Al2InP3 (Imm2), (100) facet, 7.9-Å-thick slab by HSE06@PBE → theoretical smallest direct gap 2.497 eV
AlSc2N3 (P-3m1) by DFT-PBEsol → theoretical smallest direct gap 1.778 eV
tetragonal germanium disulphide (I-42d), (110) facet, 9.8-Å-thick slab by rSCAN → theoretical smallest direct gap 2.264 eV
LiI (P63mc), (10-10) surface, 15.8 Å film by DFT-HSE06 → theoretical smallest direct gap 5.348 eV [experiment: LiI (P63mc): optical gap = 6.12 eV (film, exciton spectrum)]
HfSiC2 (R3m), (11-20) surface, 6.6 Å film by HSE06@PBE → theoretical smallest direct gap 1.647 eV
tetragonal zirconium oxide sulfide (P4/nmm), (100) facet, 9.0-Å-thick slab by HSE06@PBE → theoretical smallest direct gap 2.682 eV
chalcopyrite AGS (I-42d), (110) facet, 10.0-Å-thick slab by r2SCAN+D4 → theoretical smallest direct gap 2.185 eV [experiment: bulk AgGaS2 (I-42d): band gap = 2.7 eV (300 K, thermal gap)]
alpha-platinic oxide (P-3m1), ultrathin sheet, number of layers: 4 by HSE03 → theoretical smallest direct gap 3.342 eV